First-principles data

| Crystal | Symmetry | Case | Theory | Volume per atom [Å³/atom] | observed |
|---|---|---|---|---|---|
| MoNbN | P4/nmm, no. 129 | -2% equibiaxial strain in (001) | r²SCAN | 12.1 | - |
| Au5Pb | R32 | - | AM05 | 18.4 | - |
| AlGaIn2Sb4 | Cm, no. 8 | - | PET-OMAD-S (machine-learned potential) | 31.7 | - |
| IrKS2 | R3m, no. 160 | - | PET-OMAD-S (machine-learned potential) | 19.7 | - |
| 2H-barium nickelate | P6_3/mmc, no. 194 | uniaxial strain ∥ [0001]: -2% | HSE06 | 13.0 | unstrained BaNiO3 (P63/mmc): volume = 13.20 Å³/atom (diffraction) |
| tantalum disulfide (TaS2) | R-3m, no. 166 | - | r2SCAN+D3(BJ) | 19.7 | TaS2 (Fmm2): volume = 35.06 Å³/atom (diffraction) |
| scandium niobate (ScNbO4) | C2/c, no. 15 | - | SevenNet-0 (machine-learned potential) | 11.4 | - |
| Pb2GeSiO8 | C2/m, no. 12 | - | BEEF-vdW | 11.7 | - |